LuNi₃Si₂ (space group P6/mmm) was studied in MACE-MPA-0 (machine-learned potential), where its elastic modulus C44 equals 92.72 GPa, its Poisson's ratio from the Hill-averaged bulk and shear moduli equals 0.264, its vL (polycrystal) equals 5.850 km/s, its polycrystalline shear wave velocity equals 3.313 km/s and its elastic Debye temperature θD equals 458.0 K.
BaCu₂Bi₄ (space group Cmmm) ((010)-plane biaxial strain: -1.6%) was studied in rev-vdW-DF2, where its density of states within about 0.2 eV of the Fermi energy equals 0.504 states/eV per atom, its ΔE vs. the undeformed cell equals 4.163 meV atom⁻¹ and its half-trace of the in-plane stress tensor (compression negative) equals -1.465 GPa.
IrCu₄Ag₄ (space group I4/mmm) was studied in GGA-PBEsol, where its elastic modulus C33 equals 205.6 GPa, its elastic modulus C44 equals 70.87 GPa, its Poisson's ratio from the Hill-averaged bulk and shear moduli equals 0.367, its vL (polycrystal) equals 4.376 km/s, its polycrystalline shear wave velocity equals 2.008 km/s and its elastic Debye temperature θD equals 279.1 K.
ordered In₀.₂₅Al₀.₇₅Te (space group P6₃mc) was studied in TASK, where its effective mass of electrons equals 0.41 m₀.
Within r2SCAN+D3(BJ), Te₂O₃F₂ (space group P1̄) is found to have a cell parameter a of 5.068 Å, a unit-cell parameter b of 6.215 Å, a c of 6.823 Å, a crystal density of 5.721 g/cc, an average nearest-neighbor distance of 1.918 Å and a shortest Te–X distance (X in the first shell) of 1.886 Å. Experimentally, it has a = 5.153, b = 6.257, c = 6.888 Å (single crystal, single-crystal X-ray diffraction, on the paper's own axes).
VPSe (space group Immm) was studied in MS0, where its calculated bandgap equals 0.00 eV.
Within DFT-LDA, In₂CS (space group I4̄2d) is found to have an effective mass of electrons of 0.08 m₀.
HgGa₂SSe₃ (space group P1) was studied in PBE0, where its calculated direct band gap equals 2.639 eV.
Within PET-MAD-S 1.6 (machine-learned potential), Ba2BiSbO6 (space group R-3) (-0.5% biaxial strain in the (0001) plane) is found to have an average volume per atom of 15.7 Å³ per atom. Experiment gives unstrained Ba2BiSbO6 (R-3) a volume of 15.66 Å³/atom (diffraction).
DyGaH₄F₂ (space group I4/mmm) was studied in PBEsol+SOC, where its net magnetization equals 0.60 μ_B/atom.
Rh3Cu2Ag2 (space group Amm2) was studied in r²SCAN, where its density of states within about 0.4 eV of the Fermi energy equals 0.828 states/eV per atom, its spin polarization around the Fermi energy equals -16.00 %, its largest atomic spin magnetic moment equals 0.685 Bohr magnetons and its ΔE relative to the Cmcm configuration equals -14.44 meV atom⁻¹.
Within rigid-ion Morse (force field), ordered Sr₀.₅Ca₀.₅O (space group P3̄m1) is found to have a compression modulus of 91 GPa.
rhombohedral BiAlO₃ was studied in GGA-PBEsol, where its direction-averaged hole mass mh (harmonic mean) equals 1.583 m₀.
diiron silicide (space group P3̄m1) ((0001)-plane biaxial strain: -1%) was studied in DFT-LDA, where its ΔE vs. the undeformed cell equals 3.764 meV atom⁻¹ and its half-trace of the in-plane stress tensor (compression negative) equals -5.941 GPa.
C₄H₄I₂ZnN₂ (space group Imma) (at p = 6 GPa) was studied in r2SCAN+D3(BJ), where its effective mass of electrons equals 0.89 m₀.
Within SevenNet-0 (machine-learned potential), Pd2Ni12CuAg (space group Cmmm) is found to have a formation enthalpy of 0.08 eV/atom.